Simulation summary

Q: What does DD-r2SCANH with spin-orbit coupling give for N2IO6Br (P1, #1)?
A: The smallest vertical gap relative to the band gap E_g, both from DD-r2SCANH is 0.16 eV.

Q: What does r2SCAN+rVV10 give for CaOsN2 (R-3m, #166)?
A: The ΔH_f is -0.39 eV per atom.

Q: What does r2SCANh give for TiSi2O6 (C2)?
A: The total magnetic moment per atom is 0.00 μ_B/atom.

Q: What does DFT (r2SCAN) give for LiCuSe (P4/nmm, #129)?
A: The D_calc is 4.99 g/cm³ and the energy above the convex hull of competing phases is 79 meV per atom.

Q: What does r2SCAN+rVV10 give for brannerite (UTi2O6)?
A: The ΔH_f is -3.49 eV per atom.
Experiment gives UTi2O6 (C2/m) a formation enthalpy of -2978 kJ/mol, or -3.429 eV per atom (for the composition U₀.₉₇Ti₂.₀₃O₆, at 298 K, by oxide melt solution calorimetry).

Task: estimate the DFT (r2SCAN) result for NaFeSe2 (Pmc21, #26).
Answer: maximum local magnetic moment 3.48 μB, J_s 0.00 T and energy by which FM order is favored over the best competing order -434.7 meV per magnetic atom

Task: estimate the r2SCAN+U result for ScMoO2(OH)2 (Fdd2, #43).
Answer: mean atomic volume 9.5 Å^3/atom

Q: What does rev-vdW-DF2 give for CuZr6N3 (P-31m, #162)?
A: The ΔH_f is -1.07 eV per atom.

Task: estimate the DFT (r2SCAN) result for Ca3Mn2Ni7 (R3m).
Answer: mean atomic volume 15.1 Å^3/atom

Q: What does DFT (r2SCAN) give for LiGdSiSe4 (Pnma, #62)?
A: The D_calc is 4.66 g/cm³, the energy above the convex hull of competing phases is 31 meV per atom and the cohesive energy per atom is 4.20 eV per atom.

Task: estimate the r2SCAN+U result for Sr4MnO5 (I4/m, #87).
Answer: D_calc 5.07 g/cm³

Q: What does DFT (r2SCAN) give for BaAlBO4 (R3c, #161)?
A: The computed bandgap is 4.98 eV.

Task: estimate the HSEsol result for RbAlS2 (C2/c, #15).
Answer: ΔH_f -1.44 eV per atom

Task: estimate the DFT (r2SCAN) result for SrPtP (P-6m2, #187).
Answer: total magnetic moment per atom 0.00 μ_B/atom

Task: estimate the DFT (PBE) result for Ce2Ta5O9 (P4/mmm, #123).
Answer: total magnetic moment per atom 0.17 μ_B/atom

Task: estimate the DFT (r2SCAN) result for BaFeI4 (I-42m, #121) (remark: the magnetic order is undecided).
Answer: maximum local magnetic moment 3.44 μB, J_s 0.18 T and energy by which FM order is favored over the best competing order 0.0 meV per magnetic atom